HSE06+D3(BJ) predicts that P$_{Se}$ (site 1 of 2) in rhombohedral ordered MoS$_{1.5}$Se$_{0.5}$ (R3m) (1 in 6) (remark: doubtful: the run may have ended in a false, metastable or unconverged electronic or spin state) has a theoretical largest energy gap near the Fermi level of 0.210 eV, a theoretical gap between the highest occupied and lowest unoccupied levels of 0.000 eV, a total spin moment m$_{s}$ of the cell of 0.000 μB and a largest on-site spin moment of 0.081 μB. Measurements on MoS1.5Se0.5 (alloy, P63/mmc) find an optical gap of 1.79 eV (1 layer, photoluminescence).
r2SCAN gives monoclinic Pb6 S1 Se5 (C2/m) (remark: doubtful) a harmonic mean of the directional hole effective masses of 0.140 m0.
r2SCAN-L gives V$_{Si}^{0}$ in tetragonal Pt5 Si2 Y2 (P4/mmm) (36-atom cell) a density of states within about 0.4 eV of the Fermi energy of 0.384 states/eV per atom.
MS-PBEl predicts that tetragonal Au4 Ir12 Ta1 Y15 (I4mm) has a density of states within about 0.4 eV of the Fermi energy of 0.539 states/eV per atom.
r2SCAN predicts that an orthorhombic Mo5 Sc1(100) slab (Cmmm) (11.1 Å film) has an average nearest-neighbor distance of 2.644 Å, an extent of the slab's atomic coordinates along the surface normal of 9.449 Å and a minimum interatomic distance of 2.548 Å.
TPSS predicts that S substituting for Se (site 2 of 4) in NbMo3Se8 (P-6m2) (1 in 24) has a density of states within about 0.4 eV of the Fermi energy of 0.227 states/eV per atom.
r2SCAN predicts that a tetragonal La1 Sc5 Zn4(101) slab (P4/mmm) (13.1 Å film) has a workfunction of 3.57 eV.
PBEsol predicts that the (100) surface of orthorhombic NiBi (nickel bismuthide) (Cmcm) (7.4 Å film) has a density of states within about 0.2 eV of the Fermi energy of 0.794 states/eV per atom.
PBEsol predicts that V$_{C}^{0}$ (site 4 of 5) in rhombohedral C5 Hf1 Nb3 W1 (R3m) (40-atom cell) has a density of states within about 0.4 eV of the Fermi energy of 0.336 states/eV per atom.
r2SCAN+SOC predicts that rhombohedral Mg1 N2 V1 (R$\bar{3}$m) has a net magnetic moment μ of 0.24 μB per atom.
PBEsol predicts that a monoclinic Cd1 Li1 Rb1 S2(010) slab (C2/m) (4.2 Å film) has a theoretical bandgap of 2.46 eV.
PBEsol predicts that Hf3NbCN2 (Imm2) has a formation energy per atom of -1.25 eV/atom.
optPBE-vdW gives O$_{Cl}$ in PbFCl-type calcium hydride chloride (1 in 16) (remark: doubtful: it includes the strain energy of another functional's geometry) a substitutional energy of 1.86 eV.
HSE06 gives Y$_{Ca}$ in cubic RbCaH$_{3}$ (rubidium calcium hydride) (Pm$\bar{3}$m) (7.14% Y) (remark: doubtful) a total spin moment m$_{s}$ of the cell of 1 μB.
r2SCAN predicts that Ba5Zn3Cd3 (P-6m2) has a theoretical bandgap of 0.00 eV.
HISS predicts that a tetragonal F4 Tl2 Zn1(100) slab (I4/mmm) (4.1 Å film) (remark: doubtful: it includes the strain energy of another functional's geometry) has a γ$_{surf}$ of 0.20 J m⁻².
rVV10 predicts that Fe$_{In}$ in beta-indium monoselenide (P6$_{3}$/mmc) (1 in 16) has a substitutional energy of 1.73 eV.
PET-OMat-S (machine-learned potential) gives rhombohedral Al1 Ba1 Pd1 Sr1 (R3m) a second-order elastic constant C$_{11}$ of 22.50 GPa, a second-order elastic constant C$_{12}$ of 7.57 GPa, a second-order elastic constant C$_{13}$ of -8.73 GPa, a second-order elastic constant C$_{33}$ of -8.09 GPa and a second-order elastic constant C$_{44}$ of -0.51 GPa.
r2SCAN+SOC gives an orthorhombic Ge1 Nb1 Pt1(010) slab (Pnma) (3.9 Å film) a γ$_{surf}$ of 1.78 J m⁻².
PBEsol gives monoclinic Fe5 Pd1 Pt1 (Cm) a formation energy per atom of 0.00 eV/atom.
HSE06 predicts that a rhombohedral Mg1 Sr1 Zn2(11$\bar{2}$0) slab (R$\bar{3}$m) (4.6 Å film) has a density of states within about 0.2 eV of the Fermi energy of 0.705 states/eV per atom.
r2SCAN gives tetragonal Pd1 Rh2 Ru1 (P4/mmm) a formation energy per atom of 0.03 eV/atom.
PBEsol predicts that a rhombohedral Se2 Y3(11$\bar{2}$0) slab (R$\bar{3}$m) (3.9 Å film) has a theoretical bandgap of 0.00 eV.
LDA predicts that S$_{Cl}$ (site 2 of 4) in rhombohedral AgCl (silver chloride) (R3m) (1 in 16) (remark: doubtful: the moment doesn't fit the electron count, so bands are partly filled on this k-mesh) has a theoretical largest energy gap near the Fermi level of 0.660 eV and a theoretical gap between the highest occupied and lowest unoccupied levels of 0.000 eV. When undoped AgCl (Fm-3m) is measured, the band gap is 3.2 eV (indirect).
PBEsol+SOC gives B$_{Ge}$ in orthorhombic magnesium germanium nitride (1 in 8) a total spin moment m$_{s}$ of the cell of 1 μB, a largest on-site spin moment of 0.278 μB and a maximum absolute m$_{orb}$ over all atomic sites of 0.001 μB.
PBEsol predicts that a tetragonal Cr4 Ga1(101) slab (I4/m) (7.9 Å film) has a workfunction of 3.82 eV.
HSEsol predicts that I substituting for Te (site 4 of 5) in HfSeTe (Cm) (1 in 10) has a density of states within about 0.4 eV of the Fermi energy of 0.216 states/eV per atom.
r2SCAN gives hexagonal C2 Sb1 Si1 Ti4 (P$\bar{6}$m2) a formation energy per atom of -0.83 eV/atom.
r2SCAN gives a monoclinic Ir1 O4 Ta1(100) slab (C2/m) (17.8 Å film) a theoretical bandgap of 1.05 eV.
MACE-MPA-0 (machine-learned potential) gives V$_{Sb}^{0}$ in tetragonal Al3 As1 Sb2 (I$\bar{4}$m2) (54-atom cell, from the pure elements) a defect formation enthalpy ΔH$_{f}$ of 2.79 eV.
PBEsol predicts that a (010) thin film of I5 In1 Tl4 (about 10 Å thick, with Au for the outermost In) has an EA of 3.90 eV.
PBEsol gives a (110) thin film of Sr$_{2}$V$_{2}$O$_{7}$ (strontium pyrovanadate) (about 12 Å thick (on the ordered crystal's own axes), with S for the outermost O) an E$_{vac}$ − E$_{VBM}$ of 6.39 eV.